Benchmark for Na2RuO4 (P21/c)

Volume: experiment: 12.79 Å³/atom (diffraction) | calculated: DFT (r2SCAN) 12.58 Å³/atom